Computed values

formula, space group, case, theory, bulk modulus [GPa], lab value
Si2BP, Pmm2, -, r2SCAN meta-GGA, 120, -
Cu2AlBS4, I-4, -, r²SCAN+rVV10, 107, -
monoclinic LiYO2, -, -, r2SCAN meta-GGA, 112, -
AgIn3Sb2Te2, P-4m2, -, r2SCAN meta-GGA, 42, -
Ag2HgGeSe3S, Pmn2_1, -, r²SCAN+rVV10, 51, -
AgCdAlTe3, Cc, -, r²SCAN+rVV10, 46, -
MnTh2N3, Immm, -, r2SCAN meta-GGA, 203, -
CaGa2, P63/mmc, no spin, r2SCAN meta-GGA, 55, -
Ge3Te2Se, P-3m1, -, r²SCAN+rVV10, 59, -
Mg3Fe20B6, Fm-3m, -, r2SCAN meta-GGA, 178, -
RbCu2S3, Cmcm, -, r2SCAN meta-GGA, 33, -
MoO3, R3m, -, r2SCAN meta-GGA, 115, -
ordered ZnSnSb1.5P0.5, C2, -, r²SCAN+rVV10, 55, -
Bi3Sb2Te2, C2/m, -, r²SCAN+rVV10, 39, -
ordered ScSe0.5S0.5, R3m, -, r2SCAN meta-GGA, 97, -
orthorhombic NaClO4, -, -, r2SCAN meta-GGA, 26, -
ZnAl4As4Se, Pmn2_1, -, r2SCAN meta-GGA, 73, -
ordered Sc0.25Al0.75N, Cm, -, r2SCAN meta-GGA, 187, -
Fe4O5, Cmcm, -, r2SCAN meta-GGA, 204, "bulk modulus = 185.7 GPa (high-pressure Fe4O5, X-ray diffraction under compression)"
Hf4C3Sb, P6_3/mmc, -, r2SCAN meta-GGA, 189, -
GeSbSe, C2/m, -, r²SCAN+rVV10, 25, -
MgSnP2, I-42d, -, r2SCAN meta-GGA, 63, -
Bi3IrO7, Cmcm, -, r2SCAN meta-GGA, 150, -
LiMoN2, R3m, -, r2SCAN meta-GGA, 166, -
BaSrMgSi2O7, P2_1, -, r2SCAN meta-GGA, 92, -
Mg3Al2Se6, R-3m, -, r²SCAN+rVV10, 43, -
Ra3SrN2F2, Cm, -, r2SCAN meta-GGA, 47, -
Eu3Pd3ZnAs4, Pmmm, -, r2SCAN meta-GGA, 83, -
Ti7W6O30, P3, -, r2SCAN meta-GGA, 91, -
YFe4B, P6/mmm, -, r2SCAN meta-GGA, 152, -
K2TeBr4, I4/mmm, -, r²SCAN+rVV10, 14, -
BaSnS2, P2_1/c, -, r²SCAN+rVV10, 33, -